DFT results

* Cs₂SnCl₄I₂ (I4/mmm): DD-r²SCANH calculated direct band gap 3.495 eV, median ħω of optical transitions 10.35 eV
* Y4P3Bi (Cmmm): PET-OMat-S (machine-learned potential) heat of formation -1.4 eV per atom
* Ca₂AlCrF₁₀ (P-1): r2SCAN net magnetization 0.2 μB/atom
* Ta2GaSe2 (R-3m): LAK (remark: doubtful: it includes the strain energy of another functional's geometry) heat of formation -0.4 eV per atom
* Ba₂CoLiN (P4/mmm), fixed Ba₂CoAgN cell: r2SCAN calculated energy gap 0.0 eV
* Y₂TaNbSi₂ (P-4m2): HSE06 cell volume per atom 21 Å³/atom
* magnesium metasilicate ilmenite, -3% uniaxial deformation along [1-100]: r2SCAN directional harmonic mean hole mass ⟨1/mh*⟩⁻¹ 1.609 m_0, strain energy per atom 10.45 meV atom⁻¹, uniaxial stress (+ tensile, − compressive) -12.53 GPa
* SrBi₂O₆ (P-31m), +2% uniaxial deformation along [11-20]: r2SCAN cell volume per atom 16 Å³/atom [experiment: unstrained SrBi2O6 (P-31m): volume = 15.77 Å³/atom (diffraction)]